DFT results

Crystal  Symmetry  Case  Theory  V/N [Å3/atom]  measured
rhombohedral BiCuP2S6  R-3, no. 148  -  r²SCAN+rVV10  22.2  -
Sn3WO6  C2/c  -  r2SCAN  18.9  -
B2 ScZn  -  -  PBEsol  18.0  volume 18.80 Å³/atom (diffraction)
orthorhombic ordered As2Se1.5S1.5  Pmc2_1, no. 26  -  r²SCAN+rVV10  23.1  -
monoclinic Al4C2SeS  P2_1, no. 4  -  r2SCAN  15.8  -
triclinic ordered Ga1.5Al0.5O3  P-1, no. 2  -  r2SCAN  10.2  -
rhombohedral BiSc7In24S48  R3, no. 146  -  HSE06  22.1  -
tetragonal BaAl2Te4  P4/nbm, no. 125  -  r²SCAN+rVV10  35.0  volume 34.77 Å³/atom (diffraction)
rhombohedral Mg16B144AsN15  R3m, no. 160  non-spin-polarized  r2SCAN  8.0  -
tetragonal CaCe2PN5  I4/mcm, no. 140  -  r2SCAN  13.0  -
tetragonal Nb2W3  I4/mmm, no. 139  -  r2SCAN  16.7  -
hexagonal Sc10In3Te3  P-62m, no. 189  -  PBEsol  22.4  -
Y3GaN2  P63/mmc  -  HSE06  18.0  -
hexagonal HfPtAl  P-62m, no. 189  -  r2SCAN  17.4  -
orthorhombic Th3Ru  Pnma, no. 62  -  r2SCAN  28.4  -
hexagonal Mg2CdTeSe2  P6_3mc, no. 186  -  r²SCAN+rVV10  28.9  -
monoclinic CaCu16Hg7Ge8S32  Cm, no. 8  non-spin-polarized  r²SCANh  20.0  -
hexagonal Sb2Te  -  -  vdW-DF3-opt2  31.9  -
NaBiSe2  R-3m  -  r²SCAN+rVV10  26.4  -
rhombohedral HgSn2As2  R-3m, no. 166  -  r²SCAN+rVV10  25.4  -
Ti7Al3C9  P63/mmc  no spin  r2SCAN  10.4  -
orthorhombic Zr3SbN  Cmcm, no. 63  -  r2SCAN  18.2  -
NaInTe2  I4/mcm  -  r²SCAN+rVV10  30.8  volume 31.53 Å³/atom (diffraction)
Dy2RuGe2  C2/m  -  r2SCAN  20.4  -